{"compound": "triclinic C₁₄H₄F₆N₄", "space_group": "P-1", "method": "rVV10", "incompressibility [GPa]": 15}
{"compound": "tetragonal Ba₂Au₃In₄Ga", "space_group": "P-4m2", "system": "(100) in-plane biaxial strain of -1%", "method": "r²SCAN-L", "near-Fermi-level density of states (DOS, window half-width ≈ 0.2 eV) [states/eV per atom]": 0.537}
{"compound": "hexagonal Ni₇Ge", "space_group": "P-6m2", "method": "SevenNet-l3i5 (machine-learned potential)", "incompressibility [GPa]": 196}
{"compound": "trigonal TaTi₅C₄", "space_group": "P3m1", "method": "r2SCAN meta-GGA", "magnetic moment [μ_B/atom]": 0.10}
{"compound": "trigonal Co₃CuInBi", "space_group": "P3m1", "method": "TM", "remark": "doubtful: it includes the strain energy of another functional's geometry", "E_f [eV per atom]": 0.26}
{"compound": "Pd2CuSn", "space_group": "Fm-3m", "system": "at 4 GPa", "method": "DFT-LDA", "near-Fermi-level density of states (DOS, window half-width ≈ 0.2 eV) [states/eV per atom]": 0.382, "average Fermi velocity [10⁵ m/s]": 9.165}
{"compound": "monoclinic ordered Al₀.₂₅In₀.₇₅Br₃", "space_group": "C2", "system": "(100) in-plane biaxial strain of +0.8%", "method": "rev-vdW-DF2", "cell volume per atom [Å3/atom]": 30.8}
{"compound": "Ca3Cu2Zn2P4", "space_group": "P-3m1", "method": "BEEF-vdW", "cell volume per atom [Å3/atom]": 19.3, "lab value": "volume = 18.71 Å³/atom (diffraction)"}